DFT results

| Compound | Symmetry | Case | Theory | Computed bandgap energy [eV] | experiment |
|---|---|---|---|---|---|
| trigonal VMnCsCl6(11-20) | No. 149 | 12.6 Å thick film | HSE06 | 2.61 | - |
| TiRh5 | Cmmm | (100) surface, 3.8 Å film | r²SCAN | 0.00 | - |
| rhombohedral RbBrF2(11-20) | No. 166 | 9.1 Å thick film | HSE06 | 4.72 | - |
| monoclinic Fe3Si4(001) | No. 12 | 13.3 Å thick film | HSE06 | 0.00 | - |
| tetragonal Ru2LaGe2(100) | No. 139 | 6.4 Å thick film | PBEsol+DMFT | 0.00 | - |
| rhombohedral Sb2SSe2 | No. 166 | two-dimensional crystal, 1-layer-thick film | LDA (VWN) | 0.47 | Sb2SSe2 (alloy, Pnma): band gap = 1.25 eV (nanostructure, optical absorption) |
| tetragonal PtRhScY(110) | No. 99 | 11.7 Å thick film | HSE06 | 0.00 | - |
| NaAlSe2 | I-42d | (110) surface, 11.7 Å film | PBEsol+D3 | 2.67 | - |
| Ga4Al2PSb4As | P1 | - | HSE12s | 1.07 | - |
| hexagonal ScSb(11-20) | No. 194 | 6.1 Å thick film | HSE06 | 0.37 | - |
| tetragonal InPd7(100) | No. 139 | 5.9 Å thick film | SG4 | 0.00 | - |
| Ti2C | - | (100) film, about 10 Å thick, with Cr for the outermost Ti | HISS | 0.00 | - |
| orthorhombic MoTaS4 | No. 51 | two-dimensional crystal, 1-layer-thick film | vdW-DF3-opt2 | 0.00 | - |
| Y2IrSi2 | - | (100) film, about 13 Å thick (on the ordered crystal's own axes), with La for the outermost Y | HISS+SOC | 0.00 | - |
| tetragonal MgCa2Sr2(110) | No. 139 | 11.7 Å thick film | HSE06 | 0.00 | - |
| trigonal MgCa2O3(11-20) | No. 164 | 6.5 Å thick film | HSE06 | 3.56 | - |